First-principles data

CaZnO2 in P3m1, No. 156, Cu substitutional on Ca (site 1 of 3), substituted fraction x = 1/12 by PBEsol -> lattice constant a 3.461 Å, lattice constant c 16.35 Å, average distance from the impurity site to the 4 nearest atoms 2.033 Å, volumetric strain based on volume per atom -1.718 %
TiMoN2 in P-3m1 by PBEsol -> lattice constant a 2.833 Å, lattice constant c 5.530 Å
MnFe2Al in I4/mmm, No. 139, Cu substitutional on Mn, substituted fraction x = 1/8 by PBEsol -> lattice constant a 3.963 Å, lattice constant c 5.595 Å, average distance from the impurity site to the 8 nearest atoms 2.446 Å, volumetric strain based on volume per atom 0.288 %
WC-type MoN in P-6m2, No. 187 by PBEsol -> lattice constant a 2.846 Å, lattice constant c 2.827 Å, theoretical density 9.207 g/cm^3, average nearest-neighbor distance 2.168 Å, shortest interatomic distance d_min 2.168 Å; vs experiment: a = 2.87, c = 2.81 Å (Bh); MoN (phase not stated): density 9180 kg/m³
TaWO4 in Cmmm, N substituting for O (next to 1 Ta and 2 W), 12.5% N by LDA (remark: doubtful: the cells may differ in a second way, such as a distortion that only some of them made, so their differences needn't come from the stated change) -> lattice constant a 6.849 Å, cell parameter along the b axis 6.930 Å, lattice constant c 2.858 Å, average distance from the impurity site to the 3 nearest atoms 1.942 Å, volumetric strain based on volume per atom 1.193 %
Li2GeO3 in Cmc21, No. 36 by PBEsol -> lattice constant a 9.616 Å, cell parameter along the b axis 5.464 Å, lattice constant c 4.852 Å, theoretical density 3.505 g/cm^3, average nearest-neighbor distance 1.809 Å, shortest interatomic distance d_min 1.722 Å; vs experiment: a = 9.634, b = 5.481, c = 4.843 Å (diffraction, on the paper's own axes), density 3.5 g/cm³ (single crystal, 293 K, ultrasonic velocity)
Si4C3Ge in Amm2, No. 38 by r2SCAN -> lattice constant a 3.206 Å, cell parameter along the b axis 6.661 Å, lattice constant c 9.442 Å
InGa3Se2S2 in P3m1, No. 156, Pb substitutional on Ga (next to 1 In and 3 Se), substituted fraction x = 1/12 by PBE+D3(BJ) -> lattice constant a 3.795 Å, lattice constant c 15.92 Å, average distance from the impurity site to the 4 nearest atoms 2.805 Å, volumetric strain based on volume per atom 2.587 %
GeSb2Se2Te2 in R3m by rev-vdW-DF2 -> lattice constant a 4.155 Å, lattice constant c 39.73 Å, theoretical density 6.117 g/cm^3, average nearest-neighbor distance 2.888 Å, average spacing between neighboring layers 13.24 Å
ordered PdGe0.5Si0.5 in P4mm, No. 99, Sb substitutional on Ge, substituted fraction x = 1/8 by PBEsol -> lattice constant a 3.416 Å, lattice constant c 5.116 Å, average distance from the impurity site to the 6 nearest atoms 2.648 Å, volumetric strain based on volume per atom 1.807 %
laitakarite (Bi4Se3) in R-3m, Sb substituting for Bi (6-fold site), 1 in 16 by PBE+D3(BJ) -> lattice constant a 4.272 Å, lattice constant c 39.35 Å, average distance from the impurity site to the 6 nearest atoms 2.935 Å, volumetric strain based on volume per atom -0.592 %
ordered Ge0.5Si0.5O2 in Cmmm, No. 65, Sb substitutional on Si, 1-in-4 doping, with +1% equibiaxial strain parallel to (001), a {001} plane of the underlying tetragonal lattice by PBEsol -> lattice constant a 6.145 Å, cell parameter along the b axis 6.202 Å, lattice constant c 2.893 Å, average distance from the impurity site to the 6 nearest atoms 2.028 Å, volumetric strain based on volume per atom 4.611 %
NbMoN2 in P63/mmc, No. 194, Bi substitutional on Nb, substituted fraction x = 1/8 by PBE -> lattice constant a 2.899 Å, lattice constant c 11.88 Å, average distance from the impurity site to the 6 nearest atoms 2.503 Å, volumetric strain based on volume per atom 3.252 %
CoP, (100) thin film, thickness t ≈ 8 Å by PBEsol -> lattice constant a 3.235 Å, cell parameter along the b axis 5.465 Å, average nearest-neighbor distance 2.184 Å, thickness t measured between outermost atomic centres 6.797 Å
beta-MoSi2 in P6222 by r2SCAN -> lattice constant a 4.584 Å, lattice constant c 6.576 Å, theoretical density 6.332 g/cm^3, average nearest-neighbor distance 2.555 Å, shortest interatomic distance d_min 2.549 Å; vs experiment: a = 4.605, c = 6.56 Å (CrSi2 type, low-temperature phase), density 6.32 g/cm³ (β, CrSi2 type)
BVS4 in I-4, No. 82, Ti substitutional on vanadium, substituted fraction x = 1/5 by PBEsol -> lattice constant a 5.037 Å, lattice constant c 9.203 Å, average distance from the impurity site to the 4 nearest atoms 2.276 Å, volumetric strain based on volume per atom 0.500 %